| Crystal | Symmetry | Theory | Result | experiment |
|---|---|---|---|---|
| BaV13O18 | P1, No. 1 | r²SCAN+U | mean electron effective mass 20.00 m_e | - |
| Y3Se2 | R-3m, No. 166 | r²SCAN+rVV10 | states at the Fermi level per eV per atom of its element (Y 4d) 0.67; states at the Fermi level per eV per atom of its element (Se 4p) 0.062 | - |
| Li4Ge5O12 | P-1, No. 2 | r2SCAN | volume 9.9 Å³/atom | volume 9.88 Å³/atom (diffraction) |
| La2Y3Pt2 | C2/m, No. 12 | r2SCAN | bulk modulus 49 GPa | - |
| GdInO3 | P63cm | r2SCAN | electron density of states mass 0.30 m_e; effective density of conduction states at 300 K 4.1e+18 per cm³; distance to the next conduction band of its spin 0.86 eV; distance to the conduction bottom of the other spin 0.03 eV; hole mass 3.1 m_e; hole density of states mass 5.0 m_e | - |
| CuAu3Zn6 | P21/m, No. 11 | r2SCAN | states at Fermi level with spin-orbit coupling 0.24 per eV per atom | - |
| C12H22Co5O14 | P-1, No. 2 | r²SCAN+rVV10 shifted to the HSE06 gap | refractive index at long wavelengths 1.62; electronic permittivity 2.62; refractive index at 589 nm 1.63; birefringence at long wavelengths 0.105; birefringence at 589 nm 0.110; Abbe number 56 | - |
| ScCu4Zn4 | I4/mmm, No. 139 | r2SCAN | states at the Fermi level per eV per atom of its element (Sc 3d) 1.04; states at the Fermi level per eV per atom of its element (Cu 3d) 0.083; states at the Fermi level per eV per atom of its element (Zn 3d) 0.009 | - |